With sX-LDA, we obtain for Sb substituting for Al in Pt3Al (I4/mcm) (1 in 8) a density of states within about 0.4 eV of the Fermi level of 0.413 states/eV per atom. With PBEsol, we obtain for AuAg8(100) surface (I4/mmm, No. 139) (film thickness 4.3 Å) (remark: doubtful) a work function of 4.33 eV. With PBEsol, we obtain for neutral V_Al (site 1 of 5) in InAl5N4P2 (Cm, No. 8) (36 atoms/cell) a density of states within about 0.4 eV of the Fermi level of 0.060 states/eV per atom. With HSE06, we obtain for YCoGe2(100) surface (Cmcm, No. 63) (film thickness 10.2 Å) (remark: doubtful: it includes the strain energy of another functional's geometry) a surface energy of 1.55 J/m2. Calculations on Pb_Hg in mercuric oxide (HgO) (P3221, No. 154) (substitution level 1/12) with PBE0 yield a calculated widest gap near the Fermi level of 2.550 eV and a calculated gap between filled and empty levels of 2.550 eV. Measurements on undoped HgO (Pnma) find a band gap of 2.2 eV (at an unstated temperature). With CHGNet 0.3.0 (machine-learned potential), we obtain for TaV3O10 (P1, No. 1) a volume of 11.4 Å³/atom. Calculations on Au_Cd (site 1 of 2) in ordered Mg0.625Cd0.375S (P-4, No. 81) (substitution level 1/6) with LDA (remark: doubtful: it includes the strain energy of another functional's geometry) yield a substitution energy of 2.46 eV. With HSE06, we obtain for Al4PAs2Sb(100) surface (I-42m, No. 121) (film thickness 14.4 Å) a calculated band gap of 0.80 eV.